Computed values

Crystal & Symmetry & Case & Functional & Remark & Result & observed \\
\hline
WMoS2Se2 & P-6m2 & - & PBE+D3(BJ) & - & reciprocal of the direction-averaged inverse hole effective mass 0.750 m_e; arithmetic mean of the Voigt and Reuss shear moduli 46.41 GPa; E_Hill 111.0 GPa; single-crystal elastic constant C11 218.6 GPa; single-crystal elastic constant C12 45.44 GPa & - \\
NiCd₄ & I4/mmm, tetragonal & - & PBEsol & doubtful: the cell is unstable against strain in DFT & single-crystal elastic constant C11 66.71 GPa; single-crystal elastic constant C12 57.76 GPa; single-crystal elastic constant C13 45.35 GPa; single-crystal elastic constant C33 111.2 GPa; single-crystal elastic constant C44 -18.18 GPa & - \\
SnSSe & - & free-standing 2D crystal & HSE06@PBE & - & calculated direct band gap 1.647 eV & - \\
LaCoAl₄ & Pmma, orthorhombic & - & PBEsol & - & cell volume per atom 17.7 Å^3/atom & volume = 18.40 Å³/atom (diffraction) \\
fcc Ca & Fm-3m, cubic & - & PET-MAD-S 1.6 (machine-learned potential) & - & bulk modulus 18 GPa & bulk modulus = 17.6 GPa \\
MoSeTe & R3m, rhombohedral & shear strain of +4.5% between the [1-100] and [11-20] directions & PET-OMat-S+D3(BJ) (machine-learned potential) & without LO-TO splitting & highest phonon wavenumber at q = 0 (without LO–TO splitting) 320 cm⁻¹ & - \\
CrOBr & - & sheet, +3% biaxial strain in its plane & PBEsol & - & net magnetic moment μ 1.00 μB/atom & - \\
InGaO₃ & R32, rhombohedral & (0001) biaxial strain, ε = +1.2% & PET-OMat-S (machine-learned potential) & - & cell volume per atom 11.8 Å^3/atom & unstrained InGaO3 (P63/mmc): volume = 11.42 Å³/atom (diffraction) \\
L12-ordered CoPd₃ & - & keeping the Pd₃Ir lattice & PW91 & - & degree of spin polarisation around EF -68.33 %; largest local spin magnetic moment μ_spin 2.143 Bohr magnetons & unstrained CoPd3 (phase not stated): ordered moment = 2 μB (for Co, neutron diffraction) \\
B₂NP & P-4m2, tetragonal & - & RPBE & without LO-TO splitting & highest phonon wavenumber at q = 0 (without LO–TO splitting) 912 cm⁻¹ & - \\
SrMn₂Sb₂ & P-3m1, trigonal & - & PBEsol & not the ground state & N(E) within ~0.2 eV of EF 1.169 states/eV per atom; degree of spin polarisation around EF -46.94 %; largest local spin magnetic moment μ_spin 2.994 Bohr magnetons & - \\
ZnSe & - & (001) biaxial strain, ε = -1% & HSE06@PBE & - & calculated band-gap energy 2.38 eV & unstrained ZnSe (cubic, F-43m): band gap = 2.8 eV \\
Ag₂TaNbO₆ & R3, rhombohedral & (11-20) biaxial strain, ε = -2% & PBE & - & cell volume per atom 12.3 Å^3/atom & - \\
TaTi2C3 & Immm & +2.25% shear strain between [001] and [100] & MACE-MPA-0 (machine-learned potential) & - & total energy per atom referenced to zero strain 4.201 meV per atom; shear stress τ 5.699 GPa & - \\
Mg6S4TeSe & P3 & -3.6% biaxial strain in the (0001) plane & PBEsol & - & cell volume per atom 23.7 Å^3/atom & - \\
alpha-Ti & P6₃/mmc, hexagonal & - & PBE & - & cell volume per atom 17.4 Å^3/atom & volume = 17.66 Å³/atom (diffraction) \\